| compound | symmetry | case | expt. | method | result |
|---|---|---|---|---|---|
| TeIBr | Pnma | - | - | r²SCAN | field gradient Vzz at I 102.61 10²¹ V/m²; asymmetry η of the gradient at I 0.01; frequency of ¹²⁷I's highest NQR line 512.1 MHz |
| Mn3GeN | I4/mcm | - | saturation moment per atom 0.158 μB (T4 tetragonal, approximate, extrapolated to 0 K and infinite field) | r²SCAN | largest atomic moment 3.24 μB; magnetisation 0.60 T; size of the spin polarisation at Fermi level 24 %; lead of parallel spins over the best other order -220 meV per magnetic atom |
| zircon-type ThGeO4 | - | - | - | r²SCAN | computed band gap 4.63 eV |
| Cs2IrTlH6 | Fm-3m | - | - | HSE06 | computed band gap 2.91 eV |
| ScBr3Cl2 | C2/m | - | - | r2SCAN+rVV10 | lowest optical vibration 50 cm⁻¹; highest vibration at Γ, with the longitudinal shift 346 cm⁻¹ |
| La3AsBr3 | Pm-3m | - | - | r²SCAN | phonon-limited resistivity at 300 K along the best direction in r2SCAN 37.88 μΩ cm; ratio of the highest to the lowest resistivity by direction in r2SCAN 1; phonon-limited resistivity at 77 K by Ziman's formula 8.16 μΩ cm; rise of the phonon-limited resistivity with temperature at 300 K in r2SCAN 0.34 % per K; Drude lifetime of the electrons at 300 K in r2SCAN 7.7 fs; plasma energy in r2SCAN 4.10 eV |
| CsYZnTe3 | Cmcm | - | volume 35.46 Å³/atom (153 K, diffraction) | r²SCAN | volume 36.9 Å³/atom |
| Cu4HfS4 | I-42m | - | - | r2SCAN+rVV10 | volume 17.9 Å³/atom |
| ThMn2Al3 | P6/mmm | double counting: fixed, kelvin: 600 | - | PBEsol+DMFT at 600 K with a fixed double counting | magnetic ions' share of the states at the poorer edge of the gap by DMFT, taken as 0 if there is no gap or a wide band sets it 0.0 % |
| MgZnNF | R-3m | - | - | r²SCAN | formation energy -1.57 eV/atom |
| Ba2ZnAs2 | Ibam | temperature: 300 | - | Boltzmann equation in PET-MAD, on a structure that the potential relaxed and DFT didn't | mean lattice thermal conductivity at 300 K by the Boltzmann equation in a learned potential 1.10 W/(m K); lattice thermal conductivity in its best direction at 300 K by the Boltzmann equation in a learned potential 1.47 W/(m K); lattice thermal conductivity in its worst direction at 300 K by the Boltzmann equation in a learned potential 0.77 W/(m K); ratio of the best direction's lattice thermal conductivity to the worst's at 300 K by the Boltzmann equation in a learned potential 1.90; mean lattice thermal conductivity with one isotope of each element at 300 K by the Boltzmann equation in a learned potential 1.10 W/(m K); mean width of the phonons, as a share of their frequency, at 300 K by the Boltzmann equation in a learned potential 3.1 % |
| LaAu2 | P6/mmm | - | - | r²SCAN | resistivity at 300 K of a square wire 8 nm wide in r2SCAN 39.0 μΩ cm |
| BaGe(BO3)2 | R-3 | compare: mixture | - | GGA-PBE | volume in PBE 12.10 Å³ per atom; formation energy in PBE -2.353 eV per atom |
| SrPd5 | P6/mmm | - | - | GGA-PBEsol | net magnetic moment 0.00 μB/atom |
| WTeO5 | P21 | - | - | GLLB-SC | computed band gap in GLLB-SC 3.89 eV |
| alpha′-Ca(BH4)2 | - | - | - | HSE06 | computed band gap 6.62 eV |
| HoTl | Pm-3m | - | volume 26.05 Å³/atom (diffraction) | r²SCAN | volume 26.5 Å³/atom |
| Ag4I3Br | Pm-3m | gap: HSE06, wavelength: 589, thickness: 500 | - | r2SCAN+rVV10 | computed Kane energy of the transition across the least direct gap 0.34 eV |
| Li2ZrF6 | C2/c | - | - | r²SCAN | static dielectric constant 10.7 |
| ScNb3S5 | P3m1 | - | - | r2SCAN, from the optical spectrum | plasma energy of the free electrons 3.28 eV |
| NaNbS3 | Pna21 | - | - | DD-r2SCANH with spin-orbit coupling | excess of the least direct gap over the band gap by DD-r2SCANH 0.00 eV |
| TiMnCo3Sn | P3m1 | - | - | r²SCAN | largest atomic moment 3.42 μB; magnetisation 0.88 T; size of the spin polarisation at Fermi level 96 %; lead of parallel spins over the best other order 47 meV per magnetic atom |
| Cd2Pt3O8 | C2/m | temperature: 300 | - | Boltzmann equation in PET-MAD, on a structure that the potential relaxed and DFT didn't | share of the lattice thermal conductivity that is tunnelling between modes at 300 K by the Boltzmann equation in a learned potential 2 %; share of the heat-carrying phonons' scattering that is by four-phonon collisions at 300 K by the Boltzmann equation in a learned potential 7 %; free path beyond which half of the heat is carried at 300 K by the Boltzmann equation in a learned potential 71.4 nm |
| SbI3 | C2/m | - | SbI3 (R-3): formation enthalpy -0.2601 eV/atom (298 K) | r2SCAN+rVV10 | formation energy -0.35 eV/atom |
| ScZr2O5Br | P21/m | - | - | HSE06+D3 | computed least direct gap 3.94 eV; density 5.19 g/cm³ |
| CdTl2In | Fm-3m | - | - | r²SCAN | formation energy 0.07 eV/atom |
| Cs2ZnSiTe4 | C2 | - | - | r²SCAN | volume 41.2 Å³/atom |
| Ba2LaNbO6 | P21/c | - | Ba2LaNbO6 (C2/m): volume 15.61 Å³/atom (300 K, diffraction) | r²SCAN | volume 16.2 Å³/atom |
| SrCaAl2Ge2 | P-6m2 | - | - | GGA-PBEsol | density 3.90 g/cm³; states at Fermi level 0.30 per eV per atom |
| orthorhombic RuTe2 | - | - | volume 22.66 Å³/atom (diffraction) | r2SCAN+rVV10 | volume 22.9 Å³/atom |
| Li4TiO4 | Cmcm | - | - | r2SCAN+rVV10 | formation energy -2.61 eV/atom |
| KGaSnO4 | C2/m | temperature: 300 | - | GGA-PBEsol | lattice thermal conductivity in its best direction at 300 K by the Boltzmann equation in PBEsol 6.33 W/(m K); mean lattice thermal conductivity with one isotope of each element at 300 K by the Boltzmann equation in PBEsol 4.86 W/(m K); share of the heat-carrying phonons' scattering that is by four-phonon collisions at 300 K by the Boltzmann equation in PBEsol 8 %; free path beyond which half of the heat is carried at 300 K by the Boltzmann equation in PBEsol 15.5 nm |